- wurtzite CdS [P63mc], on the r2SCAN+rVV10 structure: G0W0@r2SCAN theoretical band gap 2.6 eV; vs expt.: band gap 2.42 eV (wurtzite, at Γ)
- tetraindium tritelluride [Pnnm]: r2SCAN+D3 lattice constant a 12.846 Å, lattice constant b 15.754 Å, lattice constant c 4.452 Å; vs expt.: a = 12.749 Å (single crystal, single-crystal X-ray diffraction, on the paper's own axes)
- inverse spinel cobalt gallate [Imma]: HSE06 electronic permittivity 3.90
- rock-salt ytterbium telluride: vdW-DF2 (remark: without LO-TO splitting) highest zone-center phonon frequency 93 cm-1; vs expt.: zone-centre TO phonon 98 cm⁻¹ (IR)
- InCsCl3 [I4/m]: optB86b-vdW formation energy -1.7 eV/atom
- HoPt3 [Pm-3m]: OFR2 formation energy -1.1 eV/atom
- cubic thallium manganese chloride: optB86b-vdW theoretical band gap 2.4 eV
- fluorite-type barium fluoride: r2SCAN TO phonon at Γ 185 cm⁻¹; vs expt.: zone-centre TO phonon 184 cm⁻¹ (fluorite, 298 K)
- α-antimony tetroxide: HSEsol volume 13 Å³/atom; vs expt.: volume 12.83 Å³/atom (diffraction)
- AlB2-type lutetium diboride: PBE0 lattice constant a 3.237 Å, lattice constant c 3.701 Å; vs expt.: a = 3.246, c = 3.704 Å (hexagonal)
- zinc-blende gallium antimonide: r2SCAN+rVV10, Reuss's bound at 300 K bulk modulus 54 GPa; vs expt.: bulk modulus 56 GPa (zincblende)
- AgSbO3 [Fd-3m], on the r2SCAN structure: HSE06 with spin-orbit coupling theoretical band gap 2.0 eV; vs expt.: optical gap 2.3 eV (at room temperature, by spectroscopic ellipsometry, on a polished pressed pellet)
- VMoO5 [P4/n]: HSEsol (remark: in its own antiferromagnetic order) net magnetic moment 0.0 μB/atom
- MoBr3 [Pmmn]: r2SCAN0 theoretical least direct gap 4.49 eV
- yttrium nickel borocarbide [I4/mmm]: r2SCANh volume 11 Å³/atom
- rock-salt YbS [Fm-3m]: HSE06 isotropic shear modulus 44.8 GPa, isotropic Young's modulus 107 GPa, isotropic Poisson's ratio 0.192, elastic constant C11 140 GPa, elastic constant C12 16.5 GPa, elastic constant C13 16.5 GPa
- CoP [Pnma]: optB88-vdW isotropic shear modulus 105 GPa, isotropic Young's modulus 265 GPa, isotropic Poisson's ratio 0.262, elastic constant C11 331 GPa, elastic constant C12 129 GPa, elastic constant C13 116 GPa
- CuDy2BaO5 [Pnma]: PBE (remark: 4f levels left out) theoretical band gap 0.8 eV
- LaPO4 [P21/c]: revTPSS, Reuss's bound, as under hydrostatic pressure bulk modulus 107 GPa; vs expt.: bulk modulus 99 GPa (monazite)
- LiNbO3-type lithium tantalate: r2SCANh formation energy -3.0 eV/atom; vs expt.: formation enthalpy -1416 kJ/mol, or -2.935 eV/atom (rhombohedral, powder, 298 K, oxide melt solution calorimetry with thermochemical cycle)
- α-strontium metasilicate: PBEsol formation energy -3.1 eV/atom; vs expt.: formation enthalpy -1633 kJ/mol (298 K, Kubaschewski's thermochemical tables)
- rock-salt RbF [Fm-3m]: HSE06+D3 theoretical band gap 7.8 eV; vs expt.: band gap 10.3 eV
- yttrium gallium garnet (Y3Ga5O12): BLYP static dielectric constant 15; vs expt.: static permittivity 12.6 (garnet)
- Sc2CdS4 thiospinel, at the r2SCAN geometry: G0W0@r2SCAN theoretical least direct gap 2.56 eV; vs expt.: optical gap 2.3 eV (spinel, optical absorption)